A two-dimensional structure of Sn$_{2}$WMo$_{2}$S$_{10}$ [Cm, no. 8] (2 monolayers) was studied in r2SCAN+D3(BJ)-ATM, where its EA equals 5.49 eV.
The (010) surface of Cu2GeS3 [Imm2] (5.5 Å film) was studied in r2SCAN, where its EA equals 4.78 eV.
Within r2SCAN, the (100) surface of FrAlPo2 [C2/c] (11.2 Å film) is found to have an EA of 2.64 eV.
The (100) surface of AgSbS2 [Pnma] (9.3 Å film) was studied in HSE06, where its EA equals 4.51 eV.
alpha-LiIO$_{3}$(10$\bar{1}$0) (9.4 Å slab) was studied in SCAN, where its EA equals 2.57 eV.
Within MS2, a (0 0 1)-oriented surface of halite (NaCl) (14.0 Å slab) is found to have an EA of 1.17 eV. Measurements on NaCl (Fm-3m) find an electron affinity of 0.8 eV (published photoelectric threshold minus luminescence-excitation gap).
The (11-20) surface of V3PO7 [R3m] (4.0 Å film) was studied in HISS, where its EA equals 3.34 eV.
SrVZnF$_{6}$(11$\bar{2}$0) [P312, no. 149] (5.4 Å slab) was studied in r2SCAN, where its EA equals 2.47 eV.
The (010) surface of Cd2OS [Cm] (7.7 Å film) was studied in r2SCAN, where its EA equals 4.53 eV.
Within r2SCAN, the (1 0 0) face of tetragonal K2RbH2F [I4/mmm, No. 139] (t_film = 7.9 Å) is found to have an EA of 0.49 eV.
The (11-20) surface of BiGaO3 [R-3] (10.3 Å film) was studied in HSE06, where its EA equals 2.59 eV.
Au substituting for Cu in a sheet of Cu2SnCl6 (1 in 8) was studied in HSE06, where its EA equals 4.57 eV.
Cs$_{2}$PdTeO$_{6}$(11$\bar{2}$0) [P$\bar{3}$m1, no. 164] (9.6 Å slab) was studied in HSE12s, where its EA equals 3.92 eV.
Within r2SCAN, Sr$_{2}$BeP$_{2}$(1 0 0) [Cmc2$_{1}$, no. 36] (3.9 Å slab) is found to have an EA of 2.46 eV.
Within HSE06, In$_{2}$Ga$_{2}$N$_{3}$As(0 1 0) [Cm, no. 8] (3.4 Å slab) is found to have an EA of 3.27 eV.
Within HSE06, CsI$_{2}$Br(0 0 1) [Pnma, no. 62] (9.7 Å slab) is found to have an EA of 3.60 eV.
monoclinic InNbO$_{4}$(0 1 0) (11.6 Å slab) was studied in r2SCAN, where its EA equals 3.58 eV.
A two-dimensional structure of Zr$_{4}$SnSe$_{10}$ was studied in PBEsol, where its EA equals 5.40 eV.
GaAl$_{2}$BN$_{4}$(1 0 0) [I$\bar{4}$, no. 82] (6.3 Å slab) was studied in HSE06 (remark: doubtful: a missing or small moment may come from starting with too little spin, or none), where its EA equals 5.90 eV.
rock-salt BaPo(1 1 0) (10.0 Å slab) was studied in HSE06, where its EA equals 2.24 eV.
A (010) film of LaPTe (about 8 Å thick (on the ordered crystal's own axes), with Se for the outermost Te) was studied in PBEsol, where its EA equals 3.92 eV.
A sheet of AlBiSe [P21/m] (2 layers) was studied in r2SCAN, where its EA equals 3.41 eV.
The (10-11) surface of CaHfO3 [R-3] (9.1 Å film) was studied in r2SCAN+D3(BJ), where its EA equals 1.20 eV.
A two-dimensional structure of Sn$_{4}$PtS$_{3}$Se$_{7}$ [Cm, no. 8] (1-layer-thick film) was studied in r2SCAN+rVV10 (remark: doubtful), where its EA equals 5.04 eV.